## lithium niobite (LiNbO2), (11-20) facet, atoms: as cut, against: water
HSE06, as a correction to r2SCAN+rVV10 results
HSE06 depth of the valence band maximum below the vacuum level: 3.35 eV
electron affinity (EA) from the HSE06 hybrid functional: 0.94 eV

## KCl, (100) facet
HSE06, as a correction to r2SCAN+rVV10 results
HSE06 depth of the valence band maximum below the vacuum level: 7.19 eV
electron affinity (EA) from the HSE06 hybrid functional: 0.58 eV
experimental value: KCl (Fm-3m): ionisation energy 8.6 eV (slow-electron absorption), electron affinity 0.38 eV (single crystal, additively coloured crystal with K colloids, 300-450 C, assuming metal work function 2.2 eV, electronic conductivity temperature dependence)

## BaSrZnP2 (Cmc2_1, No. 36), (100) facet
HSE06, as a correction to r2SCAN+rVV10 results
HSE06 depth of the valence band maximum below the vacuum level: 3.59 eV
electron affinity (EA) from the HSE06 hybrid functional: 2.30 eV

## CaTa2O6 (Pnma, No. 62), (201) facet, against: InP
HSE06, as a correction to r2SCAN results
HSE06 depth of the valence band maximum below the vacuum level: 7.53 eV
electron affinity (EA) from the HSE06 hybrid functional: 2.42 eV

## Sc6ReO12 (R-3), (0001) surface
HSE06, as a correction to r2SCAN+rVV10 results
HSE06 depth of the valence band maximum below the vacuum level: 5.25 eV
depth of the HSE06 conduction band edge below the vacuum level at the most stable surface: 3.67 eV

## InGa2AlO6 (C2/c, No. 15), (110) facet
HSE06, as a correction to r2SCAN+rVV10 results
remark: about 0.6 eV more on a face of like energy
HSE06 depth of the valence band maximum below the vacuum level: 7.89 eV
depth of the HSE06 conduction band edge below the vacuum level at the most stable surface: 4.00 eV

## TmTaO4 (P2/c), (010) surface
HSE06, as a correction to r2SCAN+rVV10 results
remark: 4f levels left out
HSE06 depth of the valence band maximum below the vacuum level: 8.82 eV
electron affinity (EA) from the HSE06 hybrid functional: 3.12 eV

## HoAgSeS (P3m1, No. 156), (11-20) facet
HSE06, as a correction to r2SCAN+rVV10 results
remark: 4f levels left out
HSE06 depth of the valence band maximum below the vacuum level: 5.61 eV
electron affinity (EA) from the HSE06 hybrid functional: 2.82 eV

## SmNbO4 (C2/c), (010) surface
HSE06, as a correction to r2SCAN+rVV10 results
remark: 4f levels left out
HSE06 depth of the valence band maximum below the vacuum level: 8.21 eV
electron affinity (EA) from the HSE06 hybrid functional: 2.99 eV

## AgIn3Sb2Te2 (P-4m2, No. 115), (001) facet
HSE06, as a correction to r2SCAN+rVV10 results
HSE06 depth of the valence band maximum below the vacuum level: 5.07 eV
electron affinity (EA) from the HSE06 hybrid functional: 4.45 eV

## HgGa4As4S (Cm, No. 8), (30-2) facet, against: water
HSE06, as a correction to r2SCAN+rVV10 results
remark: a learned potential puts a cut that couldn't be used 0.06 J/m² lower
HSE06 depth of the valence band maximum below the vacuum level: 5.45 eV
electron affinity (EA) from the HSE06 hybrid functional: 4.26 eV

## stannite-type Cu2CdSiTe4, (001) facet
HSE06, as a correction to r2SCAN+rVV10 results
HSE06 depth of the valence band maximum below the vacuum level: 4.94 eV
depth of the HSE06 conduction band edge below the vacuum level at the most stable surface: 3.65 eV

## Al2Te3 (Cc, No. 9), (10-1) facet
HSE06, as a correction to r2SCAN+rVV10 results
HSE06 depth of the valence band maximum below the vacuum level: 5.71 eV
depth of the HSE06 conduction band edge below the vacuum level at the most stable surface: 3.63 eV

## RbSmGeSe4 (P2_12_12_1, No. 19), (001) facet, atoms: as cut
HSE06, as a correction to r2SCAN+rVV10 results
remark: 4f levels left out
HSE06 depth of the valence band maximum below the vacuum level: 3.67 eV
electron affinity (EA) from the HSE06 hybrid functional: 1.22 eV

## MgHfO3 (R3c), (11-20) surface
HSE06, as a correction to r2SCAN+rVV10 results
remark: about 0.4 eV less on a face of like energy
HSE06 depth of the valence band maximum below the vacuum level: 8.40 eV
electron affinity (EA) from the HSE06 hybrid functional: 1.40 eV

## BaSr2Y2Cu2PtO10 (Cm, No. 8), (11-1) facet
HSE06, as a correction to r2SCAN+rVV10 results
HSE06 depth of the valence band maximum below the vacuum level: 5.14 eV
electron affinity (EA) from the HSE06 hybrid functional: 1.62 eV

## chalcophanite (ZnMn3O7·3H2O), (0001) facet, atoms: as cut
HSE06, as a correction to r2SCAN+U+rVV10 results
HSE06 depth of the valence band maximum below the vacuum level: 4.04 eV
electron affinity (EA) from the HSE06 hybrid functional: 0.39 eV

## chalcopyrite AgInS2 (I-42d), (101) surface, against: CdS
HSE06, as a correction to r2SCAN+rVV10 results
HSE06 depth of the valence band maximum below the vacuum level: 6.30 eV
electron affinity (EA) from the HSE06 hybrid functional: 4.74 eV

## MgTiN2 (R-3m, No. 166), (10-14) facet
HSE06, as a correction to r2SCAN+rVV10 results
HSE06 depth of the valence band maximum below the vacuum level: 4.55 eV
electron affinity (EA) from the HSE06 hybrid functional: 3.27 eV

## Hf3SnO8 (P2, No. 3), (001) facet, against: InP
HSE06, as a correction to r2SCAN results
HSE06 depth of the valence band maximum below the vacuum level: 8.34 eV
electron affinity (EA) from the HSE06 hybrid functional: 2.83 eV

## Na2W2O7 (Cmc2_1, No. 36), (010) facet
HSE06, as a correction to r2SCAN+rVV10 results
HSE06 depth of the valence band maximum below the vacuum level: 7.57 eV
electron affinity (EA) from the HSE06 hybrid functional: 4.01 eV

## sanmartinite (ZnWO4), (010) facet
HSE06, as a correction to r2SCAN+rVV10 results
HSE06 depth of the valence band maximum below the vacuum level: 8.14 eV
electron affinity (EA) from the HSE06 hybrid functional: 3.74 eV

## AgOF (Immm, No. 71), (001) facet
HSE06, as a correction to r2SCAN+rVV10 results
HSE06 depth of the valence band maximum below the vacuum level: 6.12 eV
depth of the HSE06 conduction band edge below the vacuum level at the most stable surface: 4.46 eV

## CuGaSeS (I2_12_12_1, No. 24), (110) facet
HSE06, as a correction to r2SCAN+rVV10 results
HSE06 depth of the valence band maximum below the vacuum level: 5.81 eV
electron affinity (EA) from the HSE06 hybrid functional: 4.02 eV

## Cd2ZnS3 (Imm2, No. 44), (100) facet
HSE06, as a correction to r2SCAN+rVV10 results
HSE06 depth of the valence band maximum below the vacuum level: 6.64 eV
electron affinity (EA) from the HSE06 hybrid functional: 4.24 eV

## La3GaO6 (Cmc2_1, No. 36), (110) facet
HSE06, as a correction to r2SCAN+rVV10 results
HSE06 depth of the valence band maximum below the vacuum level: 5.70 eV
electron affinity (EA) from the HSE06 hybrid functional: 0.19 eV

## MgZn2As2 (P-3m1, No. 164), (10-11) facet
HSE06, as a correction to r2SCAN+rVV10 results
HSE06 depth of the valence band maximum below the vacuum level: 4.20 eV
depth of the HSE06 conduction band edge below the vacuum level at the most stable surface: 3.44 eV

## GeSiSe3 (P21/c), (100) surface
HSE06, as a correction to r2SCAN+rVV10 results
HSE06 depth of the valence band maximum below the vacuum level: 4.91 eV
depth of the HSE06 conduction band edge below the vacuum level at the most stable surface: 3.40 eV

## InGaO3 II, (10-10) facet
HSE06, as a correction to r2SCAN+rVV10 results
HSE06 depth of the valence band maximum below the vacuum level: 7.30 eV
electron affinity (EA) from the HSE06 hybrid functional: 3.99 eV

## Lu2MoO6 (C2/c, No. 15), (42-1) facet, atoms: as cut, against: SiC
HSE06, as a correction to r2SCAN results
HSE06 depth of the valence band maximum below the vacuum level: 7.21 eV
electron affinity (EA) from the HSE06 hybrid functional: 3.77 eV

## ordered Ga0.5Al0.5Sb (P-4m2, No. 115), (100) facet
HSE06, as a correction to r2SCAN+rVV10 results
HSE06 depth of the valence band maximum below the vacuum level: 4.97 eV
depth of the HSE06 conduction band edge below the vacuum level at the most stable surface: 3.80 eV

## Mg2Si2AsP3 (C2, No. 5), (11-1) facet
HSE06, as a correction to r2SCAN+rVV10 results
HSE06 depth of the valence band maximum below the vacuum level: 5.79 eV
electron affinity (EA) from the HSE06 hybrid functional: 3.90 eV